DFT results

* TlYTe4 in P4/nbm: r²SCAN+rVV10 formation energy -0.82 eV/atom
* Gd2Hg in I4/mmm: r2SCAN formation energy -0.42 eV/atom
* ZrMnPt₆ in #225: r2SCAN formation energy -0.80 eV/atom
* IrIn₃ in #136: r²SCAN+rVV10 formation energy -0.25 eV/atom
* BaGaN in #63: r2SCAN formation energy -0.64 eV/atom
* Nb₅S₄ in #87: r²SCAN+D4 formation energy -1.05 eV/atom
* YIn₈Ga₁₆Al₇O₄₈ in #5: r²SCANh formation energy -2.33 eV/atom
* NdFeO₃ (neodymium ferrite) in #62: r2SCAN formation energy -2.75 eV/atom [experiment: formation enthalpy = -1360 kJ/mol (compiled experimental thermochemistry)]
* LiIn5Te8 in P-42m: r²SCAN+rVV10 formation energy -0.51 eV/atom
* Pd2SbTe in P-6m2: r²SCAN+rVV10 formation energy -0.40 eV/atom
* KGa2PS6 in P1: HSE06 formation energy -0.78 eV/atom
* ordered BeSn₀.₁₂₅Ge₀.₈₇₅As₀.₅P₁.₅ in #1: r²SCANh formation energy -0.31 eV/atom
* CuAlOS in #129: r2SCAN formation energy -1.58 eV/atom
* ZrNbSe4 in P2/m: r²SCAN+rVV10 formation energy -1.23 eV/atom
* Ta₂Nb₆W in #139: r2SCAN formation energy -0.02 eV/atom
* HfZr3C4 in Pm-3m: r2SCAN formation energy -1.02 eV/atom
* Ag2Al13 in P-1: r2SCAN formation energy 0.03 eV/atom
* RaSc₂O₂ in #139: r²SCAN+rVV10 formation energy -2.42 eV/atom
* Sm2As4O9 in P-1: r²SCAN+rVV10 formation energy -2.27 eV/atom
* HfTi₅N₆ in #12: r2SCAN formation energy -1.92 eV/atom
* Bi₃AsTe₃ in #160: HSE06+D3 formation energy -0.17 eV/atom
* TbNbO4 in P2/c: r²SCAN+rVV10 formation energy -3.54 eV/atom
* ordered Ba₀.₅Ca₀.₅Sn in #63: r2SCAN formation energy -0.76 eV/atom
* pyrochlore scandium pyrosilicate: r2SCAN formation energy -3.37 eV/atom
* CaScBi in I4/mmm: r²SCAN+rVV10 formation energy -0.84 eV/atom
* ScSn2 in I41/amd: r2SCAN formation energy -0.47 eV/atom
* CaPd₃Sn₂ in #12: r2SCAN formation energy -0.66 eV/atom
* cryolite-type potassium hexafluoroyttrate in #14: HSEsol formation energy -3.48 eV/atom
* Ca₈In₁₆O₃₁Te in #160, no spin: r²SCANh formation energy -2.17 eV/atom
* MnCo3Si4 in R3: r2SCAN formation energy -0.41 eV/atom
* Lu6Ge4O17 in P2/c: r2SCAN formation energy -3.01 eV/atom
* Ca₃Zn₂Ga in #15: r2SCAN formation energy -0.35 eV/atom